DFT results

NbW7 in P4/mmm, +1.2% uniaxial strain along [110] by DFT (PBEsol) -> average DOS within approximately ±0.2 eV of the Fermi level 0.372 states/eV per atom, strain energy E_s 2.967 meV per atom, uniaxial stress (tension positive) 4.962 GPa
InB2Al4N7 in R3m by DFT (PBEsol) -> heat of formation -0.9 eV per atom
Sr3SiO in Imma, (100)-plane biaxial strain: +0.5% by r2SCANh -> calculated E_gap 0.8 eV; vs measured: Sr3SiO (Pnma): optical gap = 0.84 eV (from a Tauc plot for a direct gap, at room temperature, by diffuse reflectance, on a pressed powder)
TaHf7N4 in P3m1, (0001)-plane biaxial strain: +1.6% by AM05 -> average DOS within approximately ±0.4 eV of the Fermi level 0.595 states/eV per atom